Nb2WAu2 (space group I4/mmm) was studied in PBEsol, where its bulk modulus equals 222 GPa.

Ga6AlP5As2 (space group R3m) was studied in PBEsol, where its calculated band gap equals 1.23 eV.

tetragonal GaLi2BSe4 (space group I-4, no. 82) was studied in r2SCAN, where its lowest ω_opt(Γ) (< 0 if imaginary) equals 80.84 cm⁻¹, its average electronic part of the relative permittivity equals 5.572, its orientationally averaged refractive index in the long-wavelength limit equals 2.361 and its optical birefringence (extraordinary minus ordinary) equals 0.072.

Cu3Au-type SnPt3 (biaxial ε_∥ = +1%, (001) plane) was studied in HSE06, where its atomic volume equals 16.3 Å^3/atom. In the lab, unstrained SnPt3 (Pm-3m) shows a volume of 16.00 Å³/atom (diffraction).

Within PBEsol+SOC, Ce2Fe3CoP4 (space group C222) (remark: doubtful: the cell and its end members may not have kept one structure) is found to have an alloy formation enthalpy from the I4/mmm parent compounds CeFe2P2 and CeCo2P2 of 7.133 meV per atom.

tetragonal Zr4NiGe (zirconium nickel germanide) (space group I422, no. 97) was studied in r2SCAN, where its bulk resistivity × MFP, c direction equals 14.33 10⁻¹⁶ Ω m².

Cu3SnTe4 (space group I-42m) was studied in HSE06, where its atomic volume equals 27.8 Å^3/atom.

rhombohedral InAu2Sb (indium gold antimonide) (space group R-3m, no. 166) (uniaxial strain ε = +2.4% along [1-100]) was studied in mBEEF, where its DOS within ~0.2 eV of E_F equals 0.438 states/eV per atom, its mean carrier speed at the Fermi energy equals 10.86 10⁵ m/s and its uniaxial stress σ (positive in tension) equals 0.209 GPa.

Pt2Mo-type MoNi2 (space group Immm) (-4.5% biaxial strain in the (001) plane, other dimensions held) was studied in PBEsol, where its DOS within ~0.2 eV of E_F equals 0.616 states/eV per atom, its mean carrier speed at the Fermi energy equals 4.111 10⁵ m/s, its ΔE vs. the undeformed cell equals 102.1 meV per atom and its mean in-plane stress σ_∥ (positive = tensile) equals -34.14 GPa.

Within r²SCAN+rVV10, NiAu4Cu (space group P4/mmm) is found to have a DOS within ~0.2 eV of E_F of 0.421 states/eV per atom.

Within PET-MAD-S 1.6 (machine-learned potential), Ga2AlP2Sb (space group P3m1) (at 1.5 GPa) is found to have an atomic volume of 22.5 Å^3/atom.

Within HSE06, C40 CrSi2 (space group P6222, no. 180) (uniaxial strain ε = +1.5% along [11-20]) is found to have an atomic volume of 11.6 Å^3/atom. Measurements on unstrained CrSi2 (P6422) find a volume of 12.02 Å³/atom (diffraction).

Within LDA, monoclinic ZnAg2GeSe2Te2 (space group C2, no. 5) is found to have a polycrystalline shear modulus in the Voigt-Reuss-Hill approximation of 17.39 GPa, a Hill-averaged Young's modulus of 47.35 GPa, a Poisson's ratio (Voigt–Reuss–Hill average) of 0.362, a polycrystalline longitudinal elastic wave velocity v_l of 3.640 km s⁻¹, a S-wave velocity of the polycrystalline material of 1.694 km s⁻¹ and an elastic-constant Debye temperature T_D of 191.1 K.

monoclinic Sr2GaBiO6 (strontium gallium bismuth oxide) (space group C2/m, no. 12) was studied in LDA, where its calculated band gap equals 0.66 eV.

Within PET-OMAD-S (machine-learned potential), trigonal Sr-La-Ag-Ga compound SrLaAg2Ga2 (space group P-3m1, no. 164) (uniaxial ε_[11-20] = +2.4%, ε_⊥ = 0) is found to have a ΔE vs. the undeformed cell of 4.126 meV per atom and a uniaxial stress σ (positive in tension) of 2.195 GPa.

Within HISS, rhombohedral ordered MoGe0.5Sn0.5 (space group R-3m, no. 166) is found to have an atomic volume of 21.6 Å^3/atom.

Within SOGGA11-X, monoclinic GaAlS3 (gallium aluminum sulfide) (space group Cc, no. 9) (uniaxial strain ε = +1% along [001]) is found to have a calculated band gap of 5.25 eV.

Within HSE06, orthorhombic ordered CaSe0.25Te0.75 (space group Cmmm, no. 65) is found to have an atomic volume of 30.9 Å^3/atom.

monoclinic V-Al compound V2Al3 (space group C2/m, no. 12) (uniaxial strain ε = +2% along [001]) was studied in PBEsol, where its DOS within ~0.2 eV of E_F equals 0.428 states/eV per atom, its ΔE vs. the undeformed cell equals 2.974 meV per atom and its uniaxial stress σ (positive in tension) equals 3.341 GPa.

Sc7InO12 (space group Pm) was studied in HSE06, where its electron band mass equals 1.14 mₑ.

L12 AlPt3 was studied in OFR2, where its E_form equals -0.69 eV per atom. In experiments on AlPt3 (P4/mbm), the formation enthalpy is -280 kJ/mol (quoted from the de Boer 1988 and Pretorius 1991 compilations).

Within DD-RSH-CAM, trigonal ordered Cd0.75Hg0.25S0.5Se0.5 (space group P3m1, no. 156) is found to have a calculated smallest valence-to-conduction band gap at the same k-point of 1.321 eV.

Within revTPSS, Zn3SSeTe (space group Imm2) is found to have an electron band mass of 0.13 mₑ.

Within PBEsol, KRbSiF2Cl4 (space group Cm) is found to have an E_form of -2.13 eV per atom.

Within optB88-vdW, rhombohedral Zn3InAlSe6 (zinc indium aluminum selenide) (space group R3, no. 146) is found to have an E_form of -0.73 eV per atom.

Within LAK, MoPAs (space group Cmc21) (-0.75% biaxial strain in the (001) plane) is found to have a DOS within ~0.2 eV of E_F of 0.146 states/eV per atom.

trigonal RhLiRbCsBr6 (space group P3m1, no. 156) (+3% (11-20) biaxial strain, out-of-plane dimension fixed) was studied in HSE06, where its calculated band gap equals 2.90 eV.

cubic RuGaGe (ruthenium gallium germanide) (space group F-43m, no. 216) was studied in PET-OMat-S (machine-learned potential), where its E_form equals -0.07 eV per atom.

orthorhombic Ca-Y-Pt compound CaYPt2 (space group Amm2, no. 38) was studied in PET-MAD-S 1.6 (machine-learned potential) (remark: without LO-TO splitting), where its highest optical phonon frequency at Γ equals 217 cm⁻¹.

SrCa2Ga4 (space group Immm) (+3.6% biaxial strain in the (001) plane) was studied in PBEsol, where its calculated band gap equals 0.00 eV.

Within PBEsol, tetragonal Be2CuGaTe4 (beryllium copper gallium telluride) (space group I-42m, no. 121) (remark: without LO-TO splitting) is found to have a highest optical phonon frequency at Γ of 470 cm⁻¹.

Within HSE06, Sc2YN3 (space group Cmcm) (on the lattice of Sc2InN3) is found to have a calculated smallest valence-to-conduction band gap at the same k-point of 0.925 eV.